Calculated properties

Q: What does DFT (LDA) give for a 2D sheet of ordered GaTe0.5Se0.5 (uniaxial strain of +2% in the sheet plane, transverse to the shortest primitive vector)?
A: The lowest q = 0 optical phonon frequency ν_opt (minus sign if imaginary) is 49.05 cm^-1.

Q: What does MACE-MPA-0 (machine-learned potential) give for ZrSiCSn in Pmn2_1, No. 31?
A: The lowest q = 0 optical phonon frequency ν_opt (minus sign if imaginary) is 50.24 cm^-1.

Q: What does DFT-PBE give for ordered Ga0.5Al0.5Sb in P-4m2, No. 115 (ε_biax = -3% in the (001) plane)?
A: The lowest q = 0 optical phonon frequency ν_opt (minus sign if imaginary) is 55.48 cm^-1.

Q: What does DFT-PBE give for ScNbO4 (scandium niobate) in Cmmm, No. 65 (keeping the GaNbO4 lattice)?
A: The lowest q = 0 optical phonon frequency ν_opt (minus sign if imaginary) is -71.78 cm^-1.

Q: What does PET-MAD-S 1.6 (machine-learned potential) give for In2AlP2Sb in I-4m2 (+0.75% biaxial strain in the (001) plane)?
A: The lowest q = 0 optical phonon frequency ν_opt (minus sign if imaginary) is 49.23 cm^-1.

Task: estimate the DFT-PBE result for KO3Br in R3m (+2.4% uniaxial strain along [1-100]).
Answer: lowest q = 0 optical phonon frequency ν_opt (minus sign if imaginary) 65.44 cm^-1, average electronic part of the relative permittivity 2.703 and mean long-wavelength refractive index 1.644
Measurements on unstrained KO3Br (trigonal, R3m) find a refractive index of 1.599 (at 589 nm, along c).

Q: What does GFN1-xTB (tight binding) give for C7Sn in Cm, No. 8 (remark: doubtful: it relaxed to a cell whose proportions differ from the given one's by over 8%)?
A: The lowest q = 0 optical phonon frequency ν_opt (minus sign if imaginary) is 117.8 cm^-1.

Q: What does DFT-PBEsol give for Sc2O3 (scandium(III) oxide) in R-3c, No. 167 (under uniaxial strain of -2% in the [0001] direction)?
A: The lowest q = 0 optical phonon frequency ν_opt (minus sign if imaginary) is 212.0 cm^-1, the average electronic part of the relative permittivity is 4.845, the mean long-wavelength refractive index is 2.201 and the signed birefringence (nε − nω) is -0.099.
In experiments on unstrained Sc2O3 (Ia-3), the electronic permittivity is 4 (square of refractive index) and the refractive index is 1.9943 (single crystal, at 589.3 nm, small-prism refractometry).